monoclinic KC3ON4H (C2/c) (NSP calculation) was studied in r2SCAN, where its calculated Eg^dir equals 3.18 eV. trigonal Ca2C3H3IBr3 (P-3) was studied in HSE06, where its calculated Eg^dir equals 2.92 eV and its calculated electronic band gap Eg with SOC included equals 2.92 eV. Within HSE06, cation-ordered rock salt trilithium niobate is found to have a calculated Eg^dir of 5.51 eV and a calculated electronic band gap Eg with SOC included of 5.51 eV. Within HSE06, trigonal Ir3Pt3TlRb2B7N7Te12 (P3) is found to have a calculated Eg^dir of 0.54 eV. Within HSE06, ferroelectric perovskite cadmium metatitanate (Pna2_1) is found to have a calculated Eg^dir of 3.98 eV and a calculated electronic band gap Eg with SOC included of 3.98 eV. Measurements on CdTiO3 (Pnma) find a band gap of 2.8 eV (powder, diffuse reflectance). AgZn2InS4 (Pc) was studied in HSE06, where its calculated Eg^dir equals 2.21 eV, its calculated electronic band gap Eg with SOC included equals 2.20 eV, its ρ_calc equals 4.50 g/cm^3 and its energy relative to competing phases equals 10 meV atom⁻¹. As measured, Ag0.5In0.5ZnS2 (alloy) has an optical gap of 1.95 eV (solid solution of ZnS and AgInS2). Within HSE06, Sr-åkermanite (distrontium magnesium disilicate) is found to have a calculated Eg^dir of 6.68 eV. IrSiS (P21/c) was studied in HSE06, where its calculated Eg^dir equals 1.97 eV and its calculated electronic band gap Eg with SOC included equals 1.78 eV. beta-GaInO3 was studied in HSE06, where its calculated Eg^dir equals 3.49 eV. Measurements on it find a band gap of 3.3 eV (β-Ga2O3 type, approximate). ZnBeS2 (Pmc21) was studied in HSE06, where its calculated Eg^dir equals 4.35 eV. Within HSE06, orthorhombic lanthanum gallium oxide (Pnma) is found to have a calculated Eg^dir of 5.51 eV. Experimentally, it has a band gap of 4.4 eV. Within HSE06, monoclinic CdN2H6F2 (C2/m) is found to have a calculated Eg^dir of 5.56 eV.